Calculated properties

formula & space group & case & functional & result & experiment \\
\hline
GeSi4Sn & P-1 & - & DFT (PBEsol) & lattice constant a 6.904 Å; lattice parameter b 6.910 Å; c 6.920 Å; density ρ 3.736 g/cm3; avg. NN distance rNN 2.392 Å; min. Ge–1NN distance 2.387 Å & - \\
niccolite (AsNi) & - & pressurized to 5 GPa & DFT (PBEsol) & lattice constant a 3.565 Å; c 4.894 Å; density ρ 8.237 g/cm3; avg. NN distance rNN 2.395 Å; min. As–1NN distance 2.395 Å; maximum first-shell As–neighbour separation r_max 2.395 Å & AsNi (AsNi type, P63/mmc) at ambient pressure: a = 3.6, c = 5.01 Å; AsNi (nickeline, P63/mmc) at ambient pressure: density = 7.8 g/cm³ (printed as specific gravity) \\
Ta2TiC3 & P-3m1 & - & DFT (PBE) & lattice constant a 3.141 Å; c 7.662 Å; density ρ 11.31 g/cm3; avg. NN distance rNN 2.212 Å & - \\
KLaSn2O6 & P4/mmm & at 5 GPa & r2SCAN meta-GGA & lattice constant a 4.016 Å; c 8.098 Å; density ρ 6.504 g/cm3; avg. NN distance rNN 2.165 Å; min. K–1NN distance 2.840 Å; maximum first-shell K–neighbour separation r_max 3.029 Å & - \\
IrRh2 & P-3m1 & -1.6% biaxial strain in the (0001) plane & DFT (PBE) & lattice constant a 2.675 Å; c 6.729 Å; density ρ 15.84 g/cm3; avg. NN distance rNN 2.675 Å; min. Ir–1NN distance 2.675 Å; maximum first-shell Ir–neighbour separation r_max 2.718 Å & - \\
AlCu2O4Sc & P-6m2 & biaxial ε∥ = -1.5%, (11-20) plane & DFT (PBEsol) & lattice constant a 3.004 Å; c 22.39 Å; density ρ 4.926 g/cm3; avg. NN distance rNN 1.856 Å; min. Sc–1NN distance 2.044 Å; maximum first-shell Sc–neighbour separation r_max 2.055 Å & - \\
CuZr & Cm & - & DFT (PBEsol) & lattice constant a 6.401 Å; lattice parameter b 8.158 Å; c 5.384 Å; density ρ 7.607 g/cm3; avg. NN distance rNN 2.618 Å; conventional unit-cell parameter β 106.0 ° & CuZr (amorphous): density = 7.3 g/cm³ (melt-spun metallic glass ribbon) \\
HfNi3B4 & P63/m & - & DFT (PBE) & lattice constant a 7.377 Å; c 3.185 Å & - \\
NTeZr2 & Pmm2 & - & DFT (PBE) & lattice constant a 3.284 Å; lattice parameter b 3.434 Å; c 6.555 Å; density ρ 7.280 g/cm3; avg. NN distance rNN 2.533 Å; min. Zr–1NN distance 2.374 Å & - \\
CoHfNiSi2 & I-4m2 & - & DFT (PBEsol) & lattice constant a 3.688 Å; c 9.630 Å; density ρ 8.933 g/cm3; avg. NN distance rNN 2.356 Å; min. Si–1NN distance 2.233 Å; maximum first-shell Si–neighbour separation r_max 2.296 Å & - \\
BInP2 & R3m & biaxial ε∥ = +2.4%, (0001) plane & DFT (PBE) & lattice constant a 3.771 Å; c 18.74 Å; density ρ 4.048 g/cm3; avg. NN distance rNN 2.151 Å; min. P–1NN distance 1.940 Å; maximum first-shell P–neighbour separation r_max 2.259 Å & - \\
O5TaV & C2/m & - & DFT (PBEsol) & lattice constant a 10.42 Å; lattice parameter b 5.094 Å; c 10.21 Å; density ρ 4.365 g/cm3; avg. NN distance rNN 1.825 Å; conventional unit-cell parameter β 118.8 ° & - \\
MnO8Sr4Ta & Cmmm & - & PBE+U & lattice constant a 5.723 Å; lattice parameter b 12.52 Å; c 5.712 Å & - \\
VWCN & R3m & - & DFT (PBE) & lattice constant a 3.038 Å; c 14.90 Å; density ρ 10.91 g/cm3; avg. NN distance rNN 2.072 Å & - \\
B6Cr12Ho & R-3m & - & DFT (PBE) & lattice constant a 9.696 Å; c 7.523 Å & - \\
Li2AuBi & F-43m & at 7.5 GPa & DFT (PBEsol) & lattice constant a 6.461 Å; density ρ 10.34 g/cm3; avg. NN distance rNN 2.798 Å; min. Bi–1NN distance 2.798 Å; maximum first-shell Bi–neighbour separation r_max 2.798 Å; relative volume variation -9.908 % & Li2AuBi (fcc, 16 atoms per cell, F-43m) at ambient pressure: a = 6.65 Å (sample contained a second phase, X-ray diffraction) \\
BiCl3 & - & sheet & DFT (PBEsol) & lattice constant a 6.985 Å; avg. NN distance rNN 2.720 Å; vertical distance between the top and bottom atoms 3.112 Å & - \\
Co2GeNiSi & P-6m2 & biaxial ε∥ = +3%, (0001) plane & DFT (PBE) & lattice constant a 3.903 Å; c 4.899 Å; density ρ 7.123 g/cm3; avg. NN distance rNN 2.362 Å; min. Ge–1NN distance 2.449 Å; maximum first-shell Ge–neighbour separation r_max 2.560 Å & - \\
Ge3Pt8Si5 & Pm & - & DFT (PBE) & lattice constant a 5.713 Å; lattice parameter b 3.662 Å; c 12.16 Å; density ρ 12.52 g/cm3; avg. NN distance rNN 2.450 Å; conventional unit-cell parameter β 90.25 ° & - \\
C2GeSi3 & P3m1 & - & DFT (PBE) & lattice constant a 3.208 Å; c 8.834 Å; density ρ 3.816 g/cm3; avg. NN distance rNN 1.986 Å & - \\
C2Ge2Si3Sn & Amm2 & pressurized to 1.5 GPa & DFT (PBEsol) & lattice constant a 3.783 Å; lattice parameter b 6.331 Å; c 10.73 Å; density ρ 4.809 g/cm3; avg. NN distance rNN 2.060 Å; min. Si–1NN distance 1.878 Å & - \\
In2Ga2AsSb3 & Imm2 & at 0.5 GPa & r2SCAN meta-GGA & lattice constant a 5.481 Å; lattice parameter b 5.511 Å; c 13.97 Å; density ρ 6.371 g/cm3; avg. NN distance rNN 2.713 Å; average Ga-site bond length (6 nearest neighbors) 2.985 Å & - \\
Cs3F7Ti & P4/mbm & biaxial ε∥ = +1.2%, (001) plane & DFT (PBE) & lattice constant a 8.768 Å; c 6.296 Å; density ρ 3.977 g/cm3; avg. NN distance rNN 2.329 Å; min. Ti–1NN distance 1.891 Å; maximum first-shell Ti–neighbour separation r_max 1.893 Å & unstrained Cs3F7Ti (P4/mbm): a = 8.473, c = 6.313 Å (diffraction) \\
CHfNW & R3m & pressurized to 5 GPa & DFT (PBE) & lattice constant a 3.152 Å; c 15.41 Å; density ρ 14.59 g/cm3; avg. NN distance rNN 2.197 Å; min. Hf–1NN distance 2.234 Å; maximum first-shell Hf–neighbour separation r_max 2.269 Å & - \\
Cd3S4Zn & Cm & - & DFT-LDA & lattice constant a 13.29 Å; lattice parameter b 3.983 Å; c 6.941 Å; density ρ 4.871 g/cm3; avg. NN distance rNN 2.399 Å; conventional unit-cell parameter β 99.78 ° & - \\
Cl3Ga4N3 & - & two-dimensional structure, uniaxial Δa/a0 = +1%, with a the shortest lattice vector & DFT-LDA & lattice constant a 3.259 Å; lattice parameter b 16.02 Å; avg. NN distance rNN 1.944 Å; vertical distance between the top and bottom atoms 5.527 Å; min. Cl–1NN distance 2.107 Å; maximum first-shell Cl–neighbour separation r_max 2.281 Å & - \\
AlAsInSb & R3m & - & DFT (PBE) & lattice constant a 4.395 Å; c 21.41 Å; density ρ 4.709 g/cm3; avg. NN distance rNN 2.585 Å & - \\
AlN2W & P3m1 & - & r2SCAN meta-GGA & lattice constant a 2.978 Å; c 5.776 Å; density ρ 8.940 g/cm3; avg. NN distance rNN 1.895 Å; min. Al–1NN distance 1.838 Å; maximum first-shell Al–neighbour separation r_max 1.868 Å & - \\
CrMnO8V2 & C2/m & biaxial ε∥ = +0.5%, (001) plane & DFT-LDA & lattice constant a 8.102 Å; lattice parameter b 5.535 Å; c 5.945 Å; density ρ 4.197 g/cm3; avg. NN distance rNN 1.739 Å; min. Cr–1NN distance 1.889 Å & - \\
CoF7RbTi & Cmcm & - & PBE+U & lattice constant a 6.359 Å; lattice parameter b 10.78 Å; c 8.112 Å & - \\
rhombohedral Sb & R-3m & at 8 GPa & DFT (PBE) & lattice constant a 4.231 Å; c 10.54 Å; density ρ 7.428 g/cm3; avg. NN distance rNN 2.912 Å; min. Sb–1NN distance 2.912 Å; maximum first-shell Sb–neighbour separation r_max 2.912 Å & Sb (R-3m) at ambient pressure: density = 6.69 g/cm³ (300 K); Sb (trigonal, R-3m) at ambient pressure: a = 4.31 Å \\
GaLiS4V & Imma & - & DFT (PBEsol) & lattice constant a 6.714 Å; lattice parameter b 7.197 Å; c 10.41 Å; density ρ 3.377 g/cm3; avg. NN distance rNN 2.360 Å; min. S–1NN distance 2.337 Å & - \\